Simulation summary

- 3R-molybdenum diselenide: r²SCAN+D3(BJ) V/N 20 Å^3/atom
- Ti3Fe2Zn intermetallic [P4/mmm]: SevenNet-l3i5 (machine-learned potential) V/N 14 Å^3/atom
- Bi2ClO4Sm [P4/mmm]: DFT (PBEsol) V/N 17 Å^3/atom [measured: volume = 16.90 Å³/atom (diffraction)]
- ZrVW2 intermetallic [P4/mmm]: DFT-LDA V/N 16 Å^3/atom
- Ni2Ga2Al intermetallic [P-3m1], -0.5% biaxial strain in the (0001) plane: SOGGA V/N 13 Å^3/atom
- Fe2PSiY [I4mm]: r2SCAN meta-GGA V/N 14 Å^3/atom
- Gadox (GOS): DFT (PBEsol) V/N 17 Å^3/atom [measured: volume = 17.12 Å³/atom (diffraction)]
- Ti4Mn intermetallic [I4/m]: HSE03 V/N 16 Å^3/atom
- As2MgO6 [C2/m]: HSE12s+SOC V/N 12 Å^3/atom
- Ti2RuZn intermetallic [P4/mmm], -2% uniaxial strain along [001]: MS1 V/N 15 Å^3/atom
- AuBiS2 (gold bismuth sulfide) [R-3m], +0.75% biaxial strain in the (0001) plane: r2SCAN meta-GGA V/N 29 Å^3/atom
- CdHgZnTe3 [Imm2]: DFT-LDA V/N 31 Å^3/atom